| Compound | Symmetry | Case | Functional | Remark | Volume [Å³/atom] | experiment |
|---|---|---|---|---|---|---|
| silicon dioxide | Cmcm | -0.5% biaxial strain in the (100) plane | PBEsol | - | 19 | unstrained SiO2 (P3121): volume 12.56 Å³/atom (diffraction) |
| ordered In1.5Ga0.5O3 | R3 | +2.4% uniaxial strain along [0001] | PET-MAD-S 1.6 (machine-learned potential) | - | 12 | - |
| KScO2 | R-3m | +0.8% biaxial strain in the (0001) plane | PBE | - | 14 | - |
| Mg4Zr2SnSiN8 | P1 | - | PBE | - | 13 | - |
| B2 silver(I) bromide | - | - | vdW-DF-C09 | - | 21 | AgBr (Fm-3m): volume 24.04 Å³/atom (diffraction) |
| MgZnAl4O8 | Cm | -0.75% biaxial strain in the (001) plane | r2SCAN | - | 10 | - |
| Y2Si3As4O3 | P-42_1m | - | SevenNet-0 (machine-learned potential) | - | 21 | - |
| ordered PbSe0.5Te0.5 | R-3m | - | LDA | - | 29 | - |
| Ti3CN2 | Cmcm | - | PBEsol | - | 10 | - |
| GePb3C3Sn | Pmm2 | -2.25% uniaxial strain along [100] | PBEsol | - | 20 | - |
| Ga5AlN6 | R3 | -0.8% biaxial strain in the (0001) plane | PET-OMat-S (machine-learned potential) | - | 11 | - |
| Pt2Al3 | P-3m1 | -1.6% biaxial strain in the (0001) plane | PBEsol | - | 16 | - |
| InGa2AlSb4 | Pmm2 | -1.6% biaxial strain in the (001) plane | PET-OMAD-S (machine-learned potential) | - | 30 | - |
| ordered Sn0.5Si0.5C | P-4m2 | -0.5% biaxial strain in the (100) plane | PET-OMat-S (machine-learned potential) | - | 13 | - |
| ordered Sc0.5Al0.5N | R-3m | +0.5% biaxial strain in the (10-10) plane | MACE-MPA-0 (machine-learned potential) | - | 10 | - |
| alpha-titanium aluminium carbide 312 | - | +1.5% biaxial strain in the (0001) plane | PBEsol | - | 13 | - |
| Hf4N3 | I4/mmm | +0.75% uniaxial strain along [001] | PET-OMat-S (machine-learned potential) | - | 13 | - |
| ordered Hf0.5Zr0.5O2 | P-4m2 | +3% biaxial strain in the (001) plane | revPBE | - | 12 | - |
| AlB6N4P3 | Cm | - | PBEsol | - | 9 | - |
| YLaCo2Si2 | P4mm | - | PET-OMat-S (machine-learned potential) | - | 19 | - |
| NiO | Fm-3m | -1% biaxial strain in the (110) plane | PBE | - | 9 | unstrained NiO (Fm-3m): volume 9.11 Å³/atom (diffraction) |
| CsCl-type MgPd | - | +3% uniaxial strain along [001] | LAK | - | 16 | unstrained MgPd (Pm-3m): volume 15.19 Å³/atom (diffraction) |
| Hg2ZnTe3 | Imm2 | -2.25% uniaxial strain along [100] | PBE | - | 34 | - |
| rock-salt zirconium monocarbide | - | - | AM05 | - | 13 | volume 12.98 Å³/atom (298 K, diffraction) |
| GaBP2 | R3m | - | MACE-MPA-0 (machine-learned potential) | - | 16 | - |
| nickel ditelluride | P6_3/mmc | - | PBE+D3(BJ) | - | 22 | NiTe2 (P-3m1): volume 22.94 Å³/atom (diffraction) |
| La2Se2HI | Pmm2 | - | MACE-MPA-0+D3(BJ) (machine-learned potential) | - | 28 | - |
| ordered GaP0.75As0.25 | I-42m | - | LDA | - | 20 | - |
| Sn3Ge2C9 | R3m | at 0.5 GPa | rev-vdW-DF2 | - | 12 | - |
| Ni2As2S3Se3 | R3 | - | rev-vdW-DF2 | doubtful: the cell's symmetry or starting geometry may have kept it from a lower structure | 19 | - |
| SrPbZr2O6 | Pmm2 | - | MACE-MPA-0 (machine-learned potential) | - | 15 | - |
| LaYAl2O6 | I-42m | - | PET-OMat-S (machine-learned potential) | - | 11 | - |